Formula & Symmetry & System & Functional & Calculated band gap [eV] & measured \\
\hline
trigonal AgAuIn$_2$ & P-3m1 & - & vdW-DF-cx & 0.00 & - \\
monoclinic LaGaAl & C2/m & - & DFT (PBEsol) & 0.00 & - \\
CaCl2-type PtO$_2$ & - & -4.5% strain applied along the [001] axis & SG4 & 0.79 & PtO2 (P-3m1): band gap = 1.3 eV (film, optical) \\
Rb2CdO2 & I4/mmm & - & DD-RSH-CAM & 4.71 & - \\